DFT results

Calculations on the rhombohedral Nb<sub>2</sub>CN (10-10) surface (space group R-3m) (5.4 Å film) with DFT (PBE) (remark: doubtful: it includes the strain energy of another functional's geometry) yield a surface energy per unit area of 2.69 J/m².
Calculations on rhombohedral Nb<sub>4</sub>C<sub>3</sub> (space group R-3m) with DFT (PBEsol) yield an a of 3.121 Å and a cell parameter along the c axis of 30.41 Å. Measurements on Nb4C3 (R-3m) find a = 3.14, c = 30.1 Å (laitakarite type).
With r2SCAN meta-GGA, we obtain for B incorporated on the O sublattice (BO) (4-fold site) in tetragonal KNb<sub>4</sub>O<sub>5</sub>F (space group P4/mmm) (20% B) an electronic density of states near the Fermi level (within about 0.4 eV) of 0.385 states/eV per atom.
Calculations on the (100) surface of CaCoNiAs2 (space group I-4m2) (4.0 Å film) with DFT (PBEsol) yield an electronic density of states near the Fermi level (within about 0.2 eV) of 0.647 states/eV per atom.
Calculations on the monoclinic NiAl (100) surface (space group C2/m) (5.3 Å film) with r2SCAN meta-GGA yield an electronic density of states near the Fermi level (within about 0.2 eV) of 0.667 states/eV per atom.
With RPBE+D3, we obtain for a two-dimensional (2D) nanosheet of rhombohedral In<sub>2</sub>SeS (space group R3m) (1 layer) (remark: doubtful) a CBM depth below vacuum of 4.16 eV.
With DFT (PBE), we obtain for a (11-20) slab of Ni (about 8 Å thick, with Co for the outermost Ni) an electronic density of states near the Fermi level (within about 0.2 eV) of 1.642 states/eV per atom, a spin polarization near the Fermi level of -77.63 % and a maximum atom-resolved spin moment of 1.897 μ_B.
With bond-order (force field), we obtain for tetragonal Cd<sub>5</sub>Se<sub>4</sub>Te (space group I-4m2) (remark: without LO-TO splitting) a top zone-centre optical mode of 226 1/cm.
With DFT (PBEsol), we obtain for a neutral missing Ti atom (VTi) in orthorhombic TiIrO<sub>4</sub> (space group Cmmm) (24-atom cell, from the pure elements) (remark: doubtful) a formation enthalpy of 9.61 eV.
With PET-OMat-S (machine-learned potential), we obtain for trigonal NiAl<sub>2</sub> (space group P-3m1) a volume of 13.8 Å³/atom.
With PET-OMat-S+D3(BJ) (machine-learned potential), we obtain for monoclinic Ga<sub>3</sub>Te<sub>2</sub>Se (space group Cm) (remark: without LO-TO splitting) a top zone-centre optical mode of 282 1/cm.
Calculations on monoclinic InAl<sub>2</sub>GaSe<sub>6</sub> (space group Cm) with HSE06@PBE yield a computed minimum direct energy gap of 1.214 eV.
With DFT (PBE), we obtain for tetragonal NbN (space group I4<sub>1</sub>md) a C44 of 209.8 GPa, a ν<sub>VRH</sub> of 0.203, a longitudinal wave velocity of the polycrystalline aggregate of 8.764 km/s, a polycrystalline transverse sound velocity of 5.349 km/s and a Debye temperature Θ<sub>D</sub> from the average sound velocity of 791.9 K. In the lab, NbN (hexagonal epsilon-NbN, P63/mmc) shows a Poisson's ratio of 0.272 (ceramic, 300 K, ultrasonic interferometry), a longitudinal speed of sound of 8.77 km/s (ceramic, 300 K, ultrasonic interferometry) and a transverse speed of sound of 4.91 km/s (ceramic, 300 K, ultrasonic interferometry). In the lab, NbN (phase not stated) shows a Debye temperature of 309 K.
With rev-vdW-DF2, we obtain for a two-dimensional (2D) nanosheet of orthorhombic PbSnNF (space group Pmm2) (1 layer) a formation energy from the elements of -0.50 eV/atom.
With DFT (PBE), we obtain for the (100) surface of PtPdSi2 (space group Pmn21) (10.6 Å film) a work function φ of 4.84 eV.
Calculations on the AlAs (110) surface (6.0 Å film) with PET-MAD-S 1.6 (machine-learned potential) yield a surface energy per unit area of 0.88 J/m².
Calculations on triclinic Al<sub>7</sub>P<sub>3</sub>SbAs<sub>3</sub> (space group P1) with vdW-DF-cx (remark: doubtful) yield a m<sub>e</sub>* of 0.32 m₀.
With DFT (PBEsol), we obtain for In2GaNAs2 (space group Imm2) an electronic density of states near the Fermi level (within about 0.2 eV) of 0.110 states/eV per atom.
Calculations on the orthorhombic Mg<sub>4</sub>ZnO<sub>5</sub> (001) surface (space group Immm) (14.8 Å film) with rigid-ion Morse (force field) yield a surface energy per unit area of 2.04 J/m².
With DFT (PBE), we obtain for Ga incorporated on the Al sublattice (GaAl) in rhombohedral Sc<sub>2</sub>LaAlO<sub>6</sub> (space group R3) (1 in 4) a substitution energy E<sub>sub</sub> of 2.73 eV.
Calculations on Sb incorporated on the Si sublattice (SbSi) in hexagonal Ge<sub>3</sub>Si (space group P6<sub>3</sub>mc) (1 in 8) with DFT (PBEsol) yield a substitution energy E<sub>sub</sub> of 0.68 eV.
With r2SCAN meta-GGA, we obtain for the orthorhombic MgCdHg<sub>3</sub>S<sub>5</sub> (100) surface (space group Imm2) (4.1 Å film) a ⟨d<sub>NN</sub>⟩ of 2.443 Å, a z<sub>max</sub> − z<sub>min</sub> of the slab's atomic positions of 3.039 Å and a minimum nearest-neighbour distance of 2.378 Å.
With DFT (PBE), we obtain for the trigonal W<sub>2</sub>Mo (10-10) surface (space group P-3m1) (7.7 Å film) (remark: doubtful: it includes the strain energy of another functional's geometry) a surface energy per unit area of 3.58 J/m².
Calculations on Br substituting for Se (site 2 of 3) in Ga4Se3S (space group P3m1) (1 in 12) with PBE+D3(BJ) (remark: doubtful) yield a substitution energy E<sub>sub</sub> of 0.76 eV.